Calculated properties

DFT-r2SCAN run on BaPoTeO6 (P-6c2) finished: r2SCAN-calculated ε_inf = 3.81
DFT-HSE06 run on LiLuMgTe₃ (R3m, rhombohedral) finished: calculated E_gap = 1.9 eV
G0W0@HSE06 run on CrO (C2/m), start: HSE06 finished: HSE06+G0W0 band gap = 3.61 eV, G0W0/HSE06 lowest spin-allowed direct bandgap = 3.80 eV, exchange splitting of the conduction band minimum from G0W0 on top of HSE06 = 0.00 eV, valence band edge spin splitting (HSE06+G0W0) = 0.00 eV
DFT-r2SCAN run on Hf₃Se (I4̄, tetragonal) finished: enthalpy of formation = -0.6 eV atom⁻¹
DFT-r2SCAN run on SrCaInN (Cmcm, orthorhombic) finished: average volume per atom = 24 A^3/atom
DFT-HSE06 run on Li₄BaBi₂ (R3̄m, rhombohedral) finished: net magnetization = 0.0 Bohr magnetons per atom
DFT-r2SCAN run on Gd₂Pt₁₅Cd₃ (R3̄m, rhombohedral) finished: net magnetization = 0.0 Bohr magnetons per atom
r²SCANh run on Li₅Cu₃Se₄ (P4̄3m, cubic) finished: calculated E_gap = 2.2 eV
DFT-r2SCAN run on Pr₂FeAlO₆ (I4/mmm, tetragonal) (remark: 4f moments left out) finished: maximum on-site magnetic moment = 3.84 μB, saturation magnetisation μ_0M_s = 0.00 T, energy gain of the FM state over the most stable alternative spin configuration = -95 meV per magnetic atom
DFT-PBE run on Rb₄OBr₂ (I4/mmm, tetragonal) finished: enthalpy of formation = -1.4 eV atom⁻¹
r²SCAN+U run on Ca₃Fe₂O₅Cl₂ (I4/mmm, tetragonal) finished: maximum on-site magnetic moment = 3.77 μB, saturation magnetisation μ_0M_s = 0.00 T, energy gain of the FM state over the most stable alternative spin configuration = -323 meV per magnetic atom
DFT-PBE run on MgSc₃N₃ (Pm3̄m, cubic) finished: net magnetization = 0.0 Bohr magnetons per atom
DFT-r2SCAN run on CaLu2UN4 (I4/mmm) finished: net magnetization = 0.0 Bohr magnetons per atom
DFT-r2SCAN run on RhSn₂ (I4/mcm, tetragonal) finished: modulus of rigidity (G) = 55 GPa, modulus of elasticity = 143 GPa
DFT-PBE run on Na3BS3 (R-3c) finished: D_calc = 1.93 g/cm³, decomposition energy ΔE_d (compound minus competing phases) = 41 meV atom⁻¹, cohesive energy (E_coh) = 3.59 eV atom⁻¹
DFT-PBE run on calcium carbonate (CaCO₃) (Pnma, orthorhombic) finished: average volume per atom = 13 A^3/atom [observed: volume = 12.52 Å³/atom (diffraction)]
DFT-r2SCAN run on Li₂MgSnS₄ (Pna2₁, orthorhombic) finished: D_calc = 2.65 g/cm³, cohesive energy (E_coh) = 3.72 eV atom⁻¹
DFT-r2SCAN run on B2 RhAl (Pm-3m) finished: average volume per atom = 13 A^3/atom
DFT-PBE run on γ-tantalum oxynitride finished: D_calc = 8.51 g/cm³, decomposition energy ΔE_d (compound minus competing phases) = 9 meV atom⁻¹, cohesive energy (E_coh) = 7.41 eV atom⁻¹
DFT-r2SCAN run on zinc sulfate (ZnSO₄) (P3₁21, trigonal) finished: incompressibility = 31 GPa
r²SCAN+rVV10 run on Ba₃SbI₃ (Pm3̄m, cubic) finished: enthalpy of formation = -1.8 eV atom⁻¹
DFT-r2SCAN run on Rb2K2RhO4 (C2/m) finished: enthalpy of formation = -1.3 eV atom⁻¹
DFT-r2SCAN run on Pb2ThSi2O8 (P3) finished: average volume per atom = 15 A^3/atom
r²SCAN+U run on CrMoO₄ (Cm, monoclinic) finished: net magnetization = 0.7 Bohr magnetons per atom
DFT-r2SCAN run on Cs₂MnBr₅ (P4/mmm, tetragonal) finished: average volume per atom = 39 A^3/atom
r²SCAN+U run on Rb₂NaNiF₆ (I4/mmm, tetragonal) finished: enthalpy of formation = -2.7 eV atom⁻¹
DFT-r2SCAN run on CeNi4B (P6/mmm) finished: incompressibility = 170 GPa
DFT-HSE06 run on SrAl₂C₂ (P3̄m1, trigonal) finished: net magnetization = 0.0 Bohr magnetons per atom
DFT-r2SCAN run on La₂Fe₁₇ (R3̄m, rhombohedral) finished: net magnetization = 2.3 Bohr magnetons per atom
DFT-PBE run on rutile niobium dioxide finished: net magnetization = 0.0 Bohr magnetons per atom
r²SCAN+rVV10 run on Na₂MgSiS₄ (Pc, monoclinic) finished: D_calc = 2.18 g/cm³, cohesive energy (E_coh) = 3.93 eV atom⁻¹
DFT-r2SCAN run on Li₄EuNbN₄ (P2/m, monoclinic) finished: incompressibility = 114 GPa